hexagonal Rb2GeF6 (P63mc): theory against experiment

Volume
- experiment: 16.35 Å³/atom (diffraction)
- calculated, r2SCAN: 16.27 Å³/atom
- calculated, PBE: 17.81 Å³/atom
- calculated, r2SCAN+rVV10: 15.67 Å³/atom

Lattice constant c
- experiment: 9.63 Å (hexagonal, Rb2MnF6 type)
- calculated, HSE06: 9.824 Å
- calculated, r2SCAN: 9.629 Å

Lattice constant a
- experiment: 5.94 Å (diffraction)
- calculated, HSE06: 6.026 Å
- calculated, r2SCAN: 5.929 Å